Formula, Space group, Case, Functional, Remark, Result, observed
Al2AsSb, P-4m2, +1.5% biaxial strain in the (001) plane, DFT-r2SCAN, -, mean atomic volume 26.5 Å3/atom, -
NaNO₂, Imm2, -1% equibiaxial strain in (010), DFT (LDA), -, me* 2.46 m₀, -
InZnSb, P4/nmm, -, LDA (VWN), -, average DOS within approximately ±0.2 eV of the Fermi level 0.362 states/eV per atom, -
ZnSiN₂, R3m, -4.5% equibiaxial strain in (0001), DFT-PBEsol, -, aggregate shear-wave velocity VS 4.362 km s⁻¹; ΘD (elastic) 680.8 K, -
SrMg₂N₂, P3̄m1, -0.8% uniaxial strain parallel to [112̄0], PET-MAD-S 1.6 (machine-learned potential), -, "average κL at 300 K 10.17 W/m-K; κL (⊥ c, 300 K) 11.21 W/m-K; lattice thermal conductivity κL along c at 300 K 8.075 W/m-K; average κL at 300 K (isotopically pure) 10.32 W/m-K", -
LaIr₃B₂, P6/mmm, -, PET-MAD-S 1.6 (machine-learned potential), -, mean atomic volume 13.8 Å3/atom, volume = 13.82 Å³/atom (diffraction)
rutile ZnF2, P42/mnm, +3% biaxial strain in the (001) plane, GW (G₀W₀@PBE), -, computed smallest direct gap 7.200 eV, unstrained ZnF2 (P42/mnm): band gap = 7.0 eV
trigonal Mg₃Sb₂, -, 2 GPa, PET-OMAD-S (machine-learned potential), without LO-TO splitting, highest optical phonon frequency at Γ 254 cm⁻¹, -